Simulation summary

Formula	Space group	System	Functional	Remark	Result	experimental value
HfSnO₄	I4₁md, No. 109	(110) surface, d_slab = 4.8 Å	revPBE	doubtful: it includes the strain energy of another functional's geometry	specific surface energy 1.00 J/m^2	-
tetragonal Ni₂BaAs₂	-	(101) surface, d_slab = 11.5 Å	DFT-PBEsol	-	calculated band gap Eg 0.00 eV	bulk Ni2BaAs2 (I4/mmm): band gap = 0 eV (metallic, no gap)
Li3CrO4	Pmn21	F substituting for O (site 2 of 3), 6.25% F	DFT (LDA)	-	maximum spin magnetic moment on a single atom 1.335 μ_B	-
CsKSe	F-43m	(110) surface, 5.7 Å film	DFT-PBEsol	-	specific surface energy 0.16 J/m^2	-
ordered Ga₀.₂₅Al₀.₇₅N	Cm, No. 8	(010) surface, d_slab = 4.7 Å	DFT (LDA)	-	calculated lowest direct band-gap energy E_dir 1.820 eV	Ga0.25Al0.75N (alloy, wurtzite, P63mc): band gap = 5.25 eV (film, 300 K, deep-UV photoluminescence)
In3Al2PAs4	R3m	(11-20) surface, 6.3 Å film	DFT-PBE	-	E_vac − E_VBM 5.16 eV	-
MoPt2-type Ni₂V	-	(001) surface, d_slab = 15.0 Å	DFT-PBEsol	-	work function Φ 4.99 eV	-
ordered AlSb₀.₇₅As₀.₂₅	P4̄3m, No. 215	-	DFT-PBE	-	mass per unit volume 3.996 g cm⁻³; average nearest-neighbor distance 2.594 Å; unit-cell parameter a 6.107 Å; average distance from Sb to its 4 nearest neighbors 2.681 Å; average distance from As to its 4 nearest neighbors 2.542 Å	-
CaF2-type CoSi₂	-	(111) surface, d_slab = 12.3 Å	DFT-PBEsol	-	specific surface energy 1.72 J/m^2	-
B2 ZrRu	Pm-3m	(110) surface, 18.3 Å film	DFT (LDA)	doubtful: it includes the strain energy of another functional's geometry	specific surface energy 2.43 J/m^2	-
Ta3Ge5Si	C2	(001) surface, 20.3 Å film	DFT-PBE	-	work function Φ 4.43 eV	-
Ga₃PAsSb	Cm, No. 8	(010) surface, d_slab = 6.2 Å	PBE+D3(BJ)	-	E_vac − E_VBM 4.99 eV	-
ordered Hf₀.₇₅Ti₀.₂₅S₂	-	atomically thin sheet	DFT-HSE06	-	calculated band gap Eg 1.68 eV	-
SnGe	F-43m	-	DFT (LDA)	-	electronic density of states near the Fermi level (within about 0.4 eV) 0.043 states/eV per atom; G_Hill 37.32 GPa; polycrystalline Young's modulus (Hill) 91.56 GPa; elastic stiffness constant C11 92.03 GPa; elastic stiffness constant C12 37.76 GPa; elastic stiffness constant C44 46.20 GPa	-
In₄Ba	-	(100) thin film, roughly 7 Å in thickness, outermost In sites occupied by Li	DFT-PBE	-	calculated band gap Eg 0.00 eV	-
Al₄MoTi	Amm2, No. 38	W_Ti, doped with 25% tungsten, biaxially strained by -1% in the ordered crystal's own (010) plane	DFT-PBEsol	-	unit-cell parameter a 3.913 Å; unit-cell edge length b 3.881 Å; cell parameter along the c axis 11.88 Å; doped-site bond distance d_avg, averaged over the 12 nearest neighbours 2.795 Å; lattice volume change on a per-atom basis -0.068 %	-
Ga2Al2P3Cl3	C2	-	DFT-PBEsol	-	unit-cell parameter a 11.36 Å; unit-cell edge length b 6.143 Å; cell parameter along the c axis 6.321 Å; mass per unit volume 3.278 g cm⁻³; average nearest-neighbor distance 2.355 Å; lattice parameter β (conventional cell) 115.6 degrees	-
wurtzite HgSe	-	(101̄0) surface, d_slab = 15.1 Å	DFT-PBEsol	-	conduction band minimum below the vacuum level 5.15 eV	-
GaScO₃	Pnma, No. 62	(100) surface, d_slab = 10.8 Å	DFT-PBE	-	average nearest-neighbor distance 1.962 Å; slab thickness between the outermost nuclei 9.746 Å; minimum atomic pair distance r_min 1.897 Å	-
NbTaLi₂O₆	R3, No. 146	-	PBE0@PBE	-	calculated widest DOS gap near the Fermi level EF 6.155 eV; calculated gap between the highest occupied and lowest unoccupied levels 6.155 eV	-
orthorhombic MgGeN₂	-	(010) surface, d_slab = 16.6 Å	DFT-PBEsol	-	average nearest-neighbor distance 1.893 Å; slab thickness between the outermost nuclei 15.21 Å; minimum atomic pair distance r_min 1.748 Å	-
Ni₂Fe₃	Immm, No. 71	(001) surface, d_slab = 20.0 Å	DFT-PBE	-	total magnetic moment per atom 1.86 μB/atom	-
InLiO₂	I4₁/amd, No. 141	(100) surface, d_slab = 10.8 Å	DFT-PBEsol	-	calculated band gap Eg 1.89 eV	bulk InLiO2 (tetragonal, I41/amd): band gap = 4.0 eV (powder, UV-vis diffuse reflectance)
CuO	P6₃mc, No. 186	-	MACE-MPA-0 (machine-learned potential)	doubtful: it relaxed to a cell whose proportions differ from the given one's by over 8%	formation energy per atom -0.57 eV/atom	CuO (monoclinic, C2/c): formation enthalpy = -157.3 kJ/mol
Li3Al2	R-3m	(10-11) surface, 11.1 Å film	rev-vdW-DF2	-	electronic density of states near the Fermi level (within about 0.2 eV) 0.311 states/eV per atom	-
Co₄NbTi	F4̄3m, No. 216	Ni_Co, 1 of 16 replaced	MACE-MPA-0 (machine-learned potential)	-	substitution energy E_sub -0.09 eV	-
Li₂HOI	Pnma, No. 62	(001) surface, d_slab = 6.5 Å	PBE+D4	-	conduction band minimum below the vacuum level 1.93 eV	-
VTaC₂	P4/mmm, No. 123	-	DFT-PBE	-	unit-cell parameter a 3.079 Å; cell parameter along the c axis 4.330 Å; mass per unit volume 10.35 g cm⁻³; average nearest-neighbor distance 2.165 Å; minimum atomic pair distance r_min 2.165 Å	-
AlGaPSb	R3m, No. 160	(112̄0) surface, d_slab = 8.3 Å	HSE06@PBE	-	E_vac − E_VBM 5.29 eV	-
Al₂NP	P3m1, No. 156	O_N, 1 of 9 replaced	PBE+D3	doubtful: it includes the strain energy of another functional's geometry	substitution energy E_sub -1.47 eV	-
Al	-	-	LAK	-	electronic density of states near the Fermi level (within about 0.4 eV) 0.373 states/eV per atom	-
GeSi₈C₃	P3m1, No. 156	V_Si (q = 0) (site 6 of 8), 36-atom supercell	GFN1-xTB (tight binding)	-	electronic density of states near the Fermi level (within about 0.4 eV) 0.149 states/eV per atom	-